Simulation summary

According to GGA-PBEsol, B1 barium sulfide has a cell volume per atom of 31.7 Å³/atom. Experimentally, it has a volume of 32.58 Å³/atom (diffraction). According to TM, NbRu2In in Fm-3m has a cell volume per atom of 15.8 Å³/atom. At the r2SCAN+D3(BJ) level, orthorhombic InSbS3 in Cmc2_1, orthorhombic (-2.4% uniaxial strain along [010]) shows a cell volume per atom of 23.2 Å³/atom. At the GGA-PBEsol level, LaYMn2Co2Sb4 in C222 shows a cell volume per atom of 20.2 Å³/atom. At the r²SCAN level, WCuIrRh in F222 shows a cell volume per atom of 13.8 Å³/atom. At the BEEF-vdW level, Mn2AlB2 MAB phase in Cmmm shows a cell volume per atom of 9.1 Å³/atom. In the lab, it shows a volume of 9.35 Å³/atom (diffraction). According to SOGGA11, tetragonal In2AgAsS2 in I-4m2, tetragonal (at 4 GPa) has a cell volume per atom of 25.5 Å³/atom. At the r2SCAN+SOC level, TaW3Ru2 in Cmm2 shows a cell volume per atom of 15.5 Å³/atom. According to GGA-PBEsol, monoclinic KSnF3 (potassium trifluorostannate(II)) in P2_1/m, monoclinic has a cell volume per atom of 19.9 Å³/atom. As measured, KSnF3 (P-1) has a volume of 19.00 Å³/atom (293 K, diffraction). According to MS-B86bl, hexagonal Co3Si in P6_3/mmc, hexagonal (+2.4% uniaxial strain along [0001]) has a cell volume per atom of 10.3 Å³/atom. At the MS-B86bl level, tetragonal Al3NiCoRu in P4mm, tetragonal shows a cell volume per atom of 12.3 Å³/atom. According to PET-OMat-S (machine-learned potential), trigonal ZnBeSeTe in P3m1, trigonal (at 1.5 GPa) has a cell volume per atom of 22.6 Å³/atom. At the r2SCANh level, MgPbZnSe3 in P3m1 shows a cell volume per atom of 28.5 Å³/atom. According to r²SCAN, Si6GeCSn4 in C2 (+2.4% biaxial strain in the (001) plane) has a cell volume per atom of 23.3 Å³/atom. At the GFN1-xTB (tight binding) level, rhombohedral Ga5In2P3As4 in R3m, rhombohedral shows a cell volume per atom of 23.8 Å³/atom. At the PET-OMAD-S (machine-learned potential) level, tetragonal YScN2 in P4/nmm, tetragonal shows a cell volume per atom of 12.8 Å³/atom. According to vdW-DF3-opt1, cubic SnPdSc in F-43m, cubic has a cell volume per atom of 21.1 Å³/atom. At the GGA-PBEsol level, tetragonal Al4Ru2Ti3Sc3 in I4/mmm, tetragonal shows a cell volume per atom of 16.4 Å³/atom. According to HSE, tetragonal CuNiLa2C in P4/mmm, tetragonal has a cell volume per atom of 20.6 Å³/atom. At the rev-vdW-DF2 level, Ca2HfZrSbP3 in Pm shows a cell volume per atom of 22.6 Å³/atom. According to GGA-PBEsol, Y2ScInN4 in Pmmm (at 10 GPa) has a cell volume per atom of 12.5 Å³/atom. At the HSE level, orthorhombic In2Te in Cmcm, orthorhombic (-2% biaxial strain in the (100) plane) shows a cell volume per atom of 30.3 Å³/atom. At the MACE-MPA-0 (machine-learned potential) level, zinc blende mercury selenide in F-43m, cubic (-0.5% uniaxial strain along [111]) shows a cell volume per atom of 31.0 Å³/atom. Experiment gives unstrained HgSe (F-43m) a volume of 28.15 Å³/atom (diffraction). According to rigid-ion Morse (force field), hexagonal ZnMg5O6 in P-6m2, hexagonal (+2% biaxial strain in the (11-20) plane) has a cell volume per atom of 11.4 Å³/atom. According to r²SCAN, tetragonal Pb2Ni2BaO7 in I4/mmm, tetragonal (remark: not the ground state) has a cell volume per atom of 13.4 Å³/atom. According to rev-vdW-DF2, tetragonal CuCaSi3 in I4mm, tetragonal has a cell volume per atom of 17.0 Å³/atom. At the HSE level, triclinic In4S2Te3Se in P1, triclinic (-2% biaxial strain in the (010) plane) shows a cell volume per atom of 32.4 Å³/atom. According to PET-OMat-S (machine-learned potential), InAl2BP4 in R3m (at 8 GPa) has a cell volume per atom of 18.2 Å³/atom. At the r²SCAN level, hexagonal SnNiNb in P6_3/mmc, hexagonal shows a cell volume per atom of 16.3 Å³/atom. At the MS-B86bl level, hexagonal TiN (titanium nitride) in P-6m2, hexagonal shows a cell volume per atom of 9.9 Å³/atom. As measured, TiN (Fm-3m) has a volume of 9.49 Å³/atom (diffraction). According to GGA-PBEsol, FrLuTe2 in P63/mmc has a cell volume per atom of 37.3 Å³/atom. According to r²SCAN, InAlTe3 in R32 has a cell volume per atom of 29.9 Å³/atom.